Task: estimate the r²SCAN result for Sc4AuAl3 (space group P4/mmm).
Answer: shear modulus 39 GPa and Young's modulus 103 GPa

Q: What does HSE give for SrGeSe$_2$ (space group Cc)?
A: The computed band gap is 2.09 eV.

Task: estimate the r2SCAN+U result for SrMnSeO$_6$ (space group P312).
Answer: bulk modulus 118 GPa

Task: estimate the HSE result for betaII-Li$_2$FeSiO$_4$.
Answer: computed band gap 3.69 eV

Task: estimate the r²SCAN result for hexagonal Ni$_3$N.
Answer: density 8.22 g/cm³, energy above competing phases 31 meV/atom, cohesive energy 4.66 eV/atom and states at Fermi level 0.53 per eV per atom
In experiments on Ni3N (hexagonal, P6322), the density is 7.66 g/cm³.

Task: estimate the HSE result for jadeite (NaAlSi$_2$O$_6$).
Answer: computed least direct gap 7.43 eV

Task: estimate the r²SCAN result for the (10$\bar{1}$2) surface plane of Ti$_4$GeN$_3$ (space group P6$_3$/mmc).
Answer: work function 3.31 eV

Task: estimate the r²SCAN result for Zr2Mn4P3 (space group P-62m).
Answer: net magnetic moment 0.00 μB per atom

Task: estimate the r²SCAN result for NaBiO$_2$ (space group C2/c).
Answer: energy to give off O2 4.54 eV per molecule and mass that the first step gives off as O2 6.1 %

Q: What does HSE give for Sr$_3$Zr$_2$O$_7$ (space group I4/mmm)?
A: The computed band gap is 4.75 eV.

Q: What does r2SCAN+DMFT at 600 K with a fixed double counting, paramagnetic give for Fe$_5$Al$_4$Si (space group P4/mmm) (double counting: fixed, bands: r2scan, kelvin: 600)?
A: The paramagnet's gap by DMFT is 0.0 eV, the paramagnet's largest lasting local moment along one axis by DMFT is 1.44 μB and the largest instantaneous local moment along one axis by DMFT is 2.05 μB.

Task: estimate the r²SCAN result for the (0001) surface plane of shandite Co$_3$Sn$_2$S$_2$.
Answer: surface energy 0.64 J/m²

Q: What does HSE give for double perovskite LiLa$_2$RuO$_6$?
A: The computed band gap is 2.53 eV.

Task: estimate the r²SCAN result for NiAs-type RhBi.
Answer: bulk modulus 128 GPa

Q: What does DD-r2SCANH give for Li5AlCl8 (space group Cmmm)?
A: The excess of the least direct gap over the band gap by DD-r2SCANH is 0.08 eV.

Task: estimate the an optimally tuned hybrid with spin-orbit coupling result for Li$_2$Ta$_4$O$_{11}$ (space group R$\bar{3}$c).
Answer: computed band gap 5.52 eV

Q: What does r2SCAN+rVV10 give for the (10$\bar{1}$0) surface plane of CaP (space group P$\bar{6}$2m)?
A: The surface energy is 1.24 J/m².

Task: estimate the r²SCAN result for the (01$\bar{1}$2) surface plane of Ba$_3$NiSb$_2$O$_9$ (space group P$\bar{3}$m1).
Answer: surface energy 1.17 J/m²

Q: What does r2SCAN+U give for mullite-type Bi$_2$Fe$_4$O$_9$?
A: The computed least direct gap is 2.61 eV.
In experiments on Bi2Fe4O9 (Pbam), the smallest direct gap is 2.8 eV (film, optical).

Q: What does r²SCAN give for the (110) surface plane of tetragonal InTe (space group I4/mcm)?
A: The surface energy is 0.14 J/m².

Task: estimate the r²SCAN result for VCo (space group Pm-3m).
Answer: volume 12.1 Å³ per atom

Q: What does r2SCAN+D4 give for C$_5$H$_8$S$_2$ (space group P2$_1$/c)?
A: The volume is 9.8 Å³ per atom.
In the lab, it shows a volume of 10.20 Å³/atom (173 K, diffraction).

Task: estimate the GGA-PBEsol result for Ca4AuGa3 (space group Pmm2).
Answer: bulk modulus 41 GPa

Q: What does r²SCAN give for the (20-21) surface of Mg14AlSn (space group P-6m2)?
A: The surface energy is 0.70 J/m².

Task: estimate the r²SCAN result for Ce2Rh4Pt2B (space group I4/mmm).
Answer: formation energy -0.91 eV per atom

Task: estimate the r2SCAN+rVV10 result for CoTaTe2 (space group P21/c).
Answer: exfoliation energy 23.4 meV/Å²

Task: estimate the r²SCAN result for ScPtBi (space group P4/nmm).
Answer: net magnetic moment 0.00 μB per atom

Q: What does r²SCAN give for KBaP (space group F-43m)?
A: The volume is 37.1 Å³ per atom.

Task: estimate the r²SCAN result for ZrTa$_3$C$_4$ (space group I4/mmm).
Answer: volume 11.5 Å³ per atom

Task: estimate the r2SCAN0 result for Ba$_3$P$_6$O$_6$N$_8$ (space group P$\bar{3}$).
Answer: computed band gap 7.11 eV

Task: estimate the r²SCAN result for Cu3PS4 (space group Pmn21).
Answer: formation energy -0.38 eV per atom

Task: estimate the r²SCAN result for Mg$_4$Rh$_7$As$_6$ (space group Im$\bar{3}$m).
Answer: volume 15.5 Å³ per atom
In the lab, it shows a volume of 15.43 Å³/atom (diffraction).